r2SCAN+rVV10 predicts that NaEuPO4 (space group P3m1) has a density of 5.09 g/cm³, an energy above competing phases of 16 meV/atom and a cohesive energy of 5.49 eV/atom.
r2SCAN+D4 gives SbBO2F2 (space group Cc) a formation energy of -2.29 eV per atom.
DFT (PBEsol) predicts that Na2LiSn intermetallic (space group F-43m) has a formation energy of -0.19 eV per atom.
DFT (r2SCAN) gives Lu2NiBC2 (space group P4/nmm) a net magnetic moment of 0.00 μB per atom.
r2SCAN+rVV10 gives arsenic trisulfide (As2S3) (space group R3c) a theoretical band gap of 1.70 eV. When As2S3 (amorphous) is measured, the optical gap is 2.32 eV (300 K, liquid quenched).
r2SCAN+rVV10 predicts that NaOH (space group P213) has a density of 2.25 g/cm³, an energy above competing phases of 40 meV/atom and a cohesive energy of 3.54 eV/atom. Measurements on NaOH (Cmcm) find a density of 2.03 g/cm³ and a cohesive energy of 999.75 kJ/mol (298 K).
hybrid DFT (HSE06) gives Ba2YbTaO6 (space group Fm-3m) a theoretical band gap of 4.91 eV.
DFT (r2SCAN) predicts that CeMnAsO (space group P4/nmm) has a formation energy of -2.15 eV per atom.
r2SCAN+rVV10 gives tungsten ditelluride (WTe2) (space group P-3m1) (species: O2) an energy given off on taking up O2 of 6.10 eV per molecule and a mass that the first step takes up as O2 of 7.3 %.
DFT (r2SCAN) gives BaB6O10 (space group P21) a net magnetic moment of 0.00 μB per atom.
r2SCAN+rVV10 predicts that UCI (space group C2/m) has a density of 8.58 g/cm³, an energy above competing phases of -41 meV/atom and a cohesive energy of 5.80 eV/atom.
r2SCAN+rVV10 gives PbHgF4 (space group P4/mmm) a net magnetic moment of 0.00 μB per atom.
DFT (r2SCAN) predicts that barium lutetium zinc oxide (BaLu2ZnO5) (space group Immm) has an electronic permittivity by r2SCAN of 4.23.
r2SCAN+rVV10 predicts that K3Si2F11 (space group C2/m) has a density of 2.91 g/cm³, an energy above competing phases of 23 meV/atom and a cohesive energy of 4.82 eV/atom.
DFT (PBE) gives manganese palladium nitride (MnPd3N) (space group Pm-3m) a volume of 14.2 Å³ per atom.
DFT (r2SCAN) predicts that Os3Sb2As4 (space group P21/c) has a bulk modulus of 162 GPa.
hybrid DFT (HSE06) gives TlAcSe2 (space group Fm-3m) a theoretical band gap of 1.52 eV.
DFT (r2SCAN) gives pyrochlore KOs2O6 a volume of 14.3 Å³ per atom. As measured, it has a volume of 14.25 Å³/atom (diffraction).
DFT (r2SCAN) predicts that La6Mn4P4O7 (space group R-3m) has a formation energy of -2.52 eV per atom.
DFT (r2SCAN) gives TiTc2Ga intermetallic (space group Fm-3m) a shear modulus of 65 GPa and a Young's modulus of 177 GPa.
DFT (r2SCAN) predicts that TiNb2Ni9 (space group Pmmn) has a formation energy of -0.32 eV per atom.
DFT (r2SCAN) predicts that hafnium rhenium boride (HfReB4) (space group Cmmm) has a shear modulus of 189.3 GPa and a Young's modulus of 465 GPa.
r2SCAN+rVV10 predicts that rubidium lithium lanthanum bromide (Rb2LiLaBr6) (space group Fm-3m) has a volume of 34.3 Å³ per atom.
DFT (r2SCAN) predicts that SrCaMg2Al2 (space group Imm2) has a density of 2.49 g/cm³, an energy above competing phases of 51 meV/atom, a cohesive energy of 2.60 eV/atom and a states at Fermi level of 0.56 per eV per atom.